Calculated properties

## Nb4Mo (I4/m)
DFT (PBEsol) results
density of states within about 0.2 eV of the Fermi level: 1.118 states/eV per atom
shear modulus (Hill average): 40.51 GPa
Young's modulus (Hill average): 113.8 GPa
elastic constant C11: 263.1 GPa
elastic constant C12: 171.2 GPa
elastic constant C13: 154.0 GPa

## LaHfAs2 (R-3m)
HSE06 hybrid DFT results
formation energy: -1.47 eV per atom

## Ti2PdAg (Fm-3m)
r2SCAN meta-GGA results
calculated band gap: 0.00 eV

## tetragonal La1 Pt1 Si3 (#107), on the lattice of LaPtGe3
HSE06 hybrid DFT results
lowest optical phonon at the zone centre (negative if imaginary): 79.31 cm⁻¹

## rhombohedral B1 Br2 Ca2 O3 Rb1 (#155)
DFT (PBEsol) results
shear modulus (Hill average): 5.19 GPa
Young's modulus (Hill average): 14.42 GPa
elastic constant C11: 43.53 GPa
elastic constant C12: 19.77 GPa
elastic constant C13: 14.28 GPa

## tetragonal Ge1 In4 S3 (#139)
PET-OMat-S (machine-learned potential) results
lowest optical phonon at the zone centre (negative if imaginary): 37.23 cm⁻¹

## orthorhombic C1 Mo2 N1 Ta2 (#44)
HSE12s results
density of states within about 0.2 eV of the Fermi level: 0.372 states/eV per atom

## tetragonal C2 Ge1 Si1 (#115), +2.4% biaxial strain in the (001) plane
DFT (PBEsol) results
volume: 11.4 Å³ per atom

## rhombohedral F6 Ga1 Y1 (#148)
r2SCAN meta-GGA results
density: 3.776 g/cm³
mean distance to the nearest neighbour: 1.924 Å
lattice constant a: 5.421 Å
lattice constant c: 14.13 Å
mean distance from the Y site to its 6 nearest neighbours: 2.177 Å

## AlN (Fm-3m), -0.5% biaxial strain in the (111) plane
MEAM (force field) results
volume: 8.5 Å³ per atom
experimental value: unstrained AlN (P63mc): volume = 10.43 Å³/atom (diffraction)

## tetragonal Be1 Ca2 N2 (#139)
AM05 results
highest zone-centre vibration of the computed cell: 1203 cm⁻¹

## monoclinic sulfur(VI) oxide (SO3) (#14), +2.25% biaxial strain in the (001) plane, other dimensions held
r2SCAN+rVV10 results
energy relative to the unstrained cell: 2.146 meV/atom
mean in-plane stress, positive in tension: 1.100 GPa

## scheelite-type barium tungsten oxide (#88), +2.4% shear strain between [110] and [001]
PET-OMat-S (machine-learned potential) results
energy relative to the unstrained cell: 0.763 meV/atom
shear stress: 0.564 GPa

## tetragonal Ca3 Sn1 Te4 (#121)
B1WC results
volume: 43.5 Å³ per atom

## tetragonal Rh1 Ti1 Zr2 (#123)
HSE06 hybrid DFT results
remark: without LO-TO splitting
highest zone-center phonon: 238 cm⁻¹

## cubic Cu3 Ni1 P4 Ru4 (#215), on the lattice of Ru4NiPd3P4
DFT (PBEsol) results
remark: doubtful
density of states within about 0.4 eV of the Fermi level: 0.442 states/eV per atom